First-principles data

ordered Sn$_{0.1}$Si$_{0.3}$Ge$_{0.6}$ in Cm ([010]–[100] shear strain: +1.12%) was studied in HSE06, where its computed direct gap E$_{g}$,dir equals 1.207 eV, its E$_{strain}$ equals 0.391 meV/atom and its σ$_{shear}$ equals 0.485 GPa. CSi2 in P2/m was studied in LDA, where its mean atomic volume equals 12.5 Å^3/atom. Within PET-OMat-S (machine-learned potential), AsB$_{4}$NP$_{2}$ in R3m is found to have a mean atomic volume of 10.9 Å^3/atom. ordered Ba$_{0.5}$Sr$_{0.5}$C$_{2}$ in P$\bar{1}$ was studied in LDA, where its mean atomic volume equals 20.0 Å^3/atom. Cs2H2SSe in Pm was studied in HSE06, where its computed direct gap E$_{g}$,dir equals 3.932 eV. CaSiN2 in I-42d (at 15 GPa) was studied in PET-OMat-S+D3(BJ) (machine-learned potential), where its mean atomic volume equals 10.8 Å^3/atom. In the lab, CaSiN2 (Pbca) at ambient pressure shows a volume of 12.11 Å³/atom (150 K, diffraction). Within GGA-PBEsol, ordered Hg$_{0.75}$Zn$_{0.25}$S in I$\bar{4}$2m (remark: without LO-TO splitting) is found to have a highest-frequency Γ mode without LO–TO splitting of 296 cm^-1. ordered PbSe$_{0.6}$Te$_{0.4}$ in Immm was studied in GFN1-xTB (tight binding), where its lowest optical phonon frequency at Γ (imaginary shown as negative) equals -77.06 cm^-1. ordered Rb$_{0.25}$K$_{0.75}$AgSe in I4mm was studied in GGA-PBEsol, where its bulk modulus equals 29 GPa. Mg$_{2}$P$_{2}$Sr in P$\bar{3}$m1 was studied in LAK, where its computed direct gap E$_{g}$,dir equals 2.920 eV. Within r²SCAN, Nb$_{2}$PdS$_{4}$SeTe in Cm is found to have an electronic density of states near the Fermi level (within about 0.4 eV) of 0.163 states/eV per atom. Within HSE12s+SOC, TaWTi2C4 in Pmm2 is found to have an electronic density of states near the Fermi level (within about 0.2 eV) of 0.474 states/eV per atom.